DFT results

Calculations on CuNiTe in #129 with DFT-r2SCAN yield a formation energy per atom of -0.05 eV per atom.
In experiments on SiC (F-43m), the volume is 10.35 Å³/atom (diffraction). With DFT-PBEsol, we obtain for 3C-SiC a volume per atom of 10.3 Å3/atom.
With LDA (VWN), we obtain for Zn2RuZr2 in #139 a DOS within ~0.2 eV of EF of 0.792 states/eV per atom.
Calculations on BaCaAuGa in R3m (on the lattice of BaCaIrGa) with DFT-HSE06 yield a DOS within ~0.2 eV of EF of 0.682 states/eV per atom.
Calculations on BiSeCl in #186 (using the BiSeBr cell parameters) with r²SCAN+D3(BJ) (remark: without LO-TO splitting) yield a highest Γ-point phonon frequency of 208 1/cm.
With PET-OMat-S (machine-learned potential), we obtain for Cu2ScYTe4 in #10 a bulk modulus B0 of 42 GPa.
Calculations on CrLi2OF5 in #8 with DFT-HSE06 yield an a-axis lattice constant of 5.056 Å, a b lattice parameter of 8.916 Å, a lattice parameter c of 4.824 Å, a mass per unit volume of 2.860 g/cm^3, an average nearest-neighbor distance of 1.775 Å and a lattice parameter β (conventional cell) of 109.2 deg.
Calculations on TlNa2KBrCl3 in #6 (-1.5% (001) biaxial strain) with DFT-PBEsol (remark: without LO-TO splitting) yield a highest Γ-point phonon frequency of 178 1/cm.
Calculations on ZnBa3N2O in #123 with DFT-PBEsol yield a computed lowest direct band-gap energy E_dir of 0.330 eV.
With MACE-MPA-0 (machine-learned potential), we obtain for Zr2NiSi2 in Immm (remark: without LO-TO splitting) a highest Γ-point phonon frequency of 329 1/cm.
With DFT-r2SCAN, we obtain for AuNb2C in #166 ((10-10) biaxial strain, ε∥ = +1.5%, ε⊥ = 0) (remark: without LO-TO splitting) a highest Γ-point phonon frequency of 627 1/cm.
With DFT-PBEsol, we obtain for Al3ScN4 in #6 (+1% (100) biaxial strain) an E(ε) − E(0) of 2.114 meV per atom and a half-trace of the in-plane stress tensor (compression negative) of 3.036 GPa.